DFT results

- Rb$_{2}$Te$_{5}$ (space group #12): HSE06+D3 formation enthalpy -0.61 eV atom⁻¹
- Ga$_{2}$Te$_{3}$ (space group #9): r²SCAN+rVV10 formation enthalpy -0.38 eV atom⁻¹ [experiment: Ga2Te3 (α, F-43m): formation enthalpy = -239 kJ/mol, or -0.495 eV/atom]
- ScHf (space group #51): r²SCAN formation enthalpy 0.04 eV atom⁻¹
- Mn$_{2}$TaSe$_{6}$ (space group #148): r²SCAN+rVV10 formation enthalpy -0.74 eV atom⁻¹
- Ca$_{2}$AlGe$_{2}$ (space group #72): r²SCAN formation enthalpy -0.54 eV atom⁻¹
- MgPd$_{5}$Se (space group #123): r²SCAN formation enthalpy -0.43 eV atom⁻¹
- Ba$_{2}$ScIrO$_{6}$ (space group #225): r²SCAN formation enthalpy -2.65 eV atom⁻¹
- Cd$_{2}$TiO$_{4}$ (space group #55): r²SCAN formation enthalpy -2.13 eV atom⁻¹
- YIn(AsO$_{4}$)$_{2}$ (space group #119): B3LYP formation enthalpy -1.99 eV atom⁻¹
- ZrSeS$_{2}$ (space group #11): HSE06+D3 formation enthalpy -1.34 eV atom⁻¹
- Sr$_{5}$La$_{5}$CuNi$_{4}$O$_{20}$ (space group #1): r²SCAN+U formation enthalpy -2.64 eV atom⁻¹
- In$_{26}$CN$_{27}$ (space group #216): r²SCANh formation enthalpy 0.01 eV atom⁻¹
- Pt$_{18}$AlSiB$_{15}$P (space group #8), spin-paired calculation: r²SCAN formation enthalpy -0.24 eV atom⁻¹
- CsDyMo2O8 (space group P2/c, #13): r²SCAN formation enthalpy -2.66 eV atom⁻¹
- LiPa$_{3}$O$_{8}$ (space group #221): HSE formation enthalpy -3.60 eV atom⁻¹
- Mo$_{53}$Cu (space group #221), spin-paired calculation: r²SCAN formation enthalpy 0.02 eV atom⁻¹
- ScInO3 (space group R-3): r²SCANh formation enthalpy -2.84 eV atom⁻¹
- chalcopyrite AgInS$_{2}$ (space group #122): HSE06+D3 formation enthalpy -0.53 eV atom⁻¹
- Cs$_{2}$Pd$_{3}$Se$_{4}$ (space group #69): r²SCAN formation enthalpy -0.87 eV atom⁻¹
- ScIr$_{6}$Si$_{4}$ (space group #187): r²SCAN formation enthalpy -0.86 eV atom⁻¹
- LaNi$_{4}$Pt (space group #65): r²SCAN formation enthalpy -0.45 eV atom⁻¹
- VMn$_{3}$P$_{4}$ (space group #6), spin-paired calculation: r²SCAN formation enthalpy -0.49 eV atom⁻¹
- BaMg$_{2}$O$_{3}$ (space group #71): r²SCAN formation enthalpy -2.88 eV atom⁻¹
- InGaTe (space group #63): r²SCAN+rVV10 formation enthalpy -0.20 eV atom⁻¹
- La$_{17}$Bi$_{6}$ScO$_{36}$ (space group #1): r²SCANh formation enthalpy -3.05 eV atom⁻¹
- alpha-Zr, spin-paired calculation: r²SCAN formation enthalpy 0.01 eV atom⁻¹
- MnNi$_{4}$ (space group #87): revTPSS formation enthalpy -0.05 eV atom⁻¹
- rhombohedral LaNiO$_{3}$: r²SCAN formation enthalpy -2.49 eV atom⁻¹
- LaNi$_{4}$B (space group #191): r²SCAN+rVV10 formation enthalpy -0.38 eV atom⁻¹
- Bi2WO6 (space group C2/m): r²SCAN+rVV10 formation enthalpy -1.88 eV atom⁻¹ [experiment: Bi2WO6 (Pca21): formation enthalpy = -1441 kJ/mol (oxide-melt solution calorimetry)]
- ZrGeTe$_{3}$ (space group #62): r²SCAN+rVV10 formation enthalpy -0.62 eV atom⁻¹
- ordered Bi$_{2}$Te$_{2.5}$S$_{0.5}$ (space group #166): r²SCAN+rVV10 formation enthalpy -0.30 eV atom⁻¹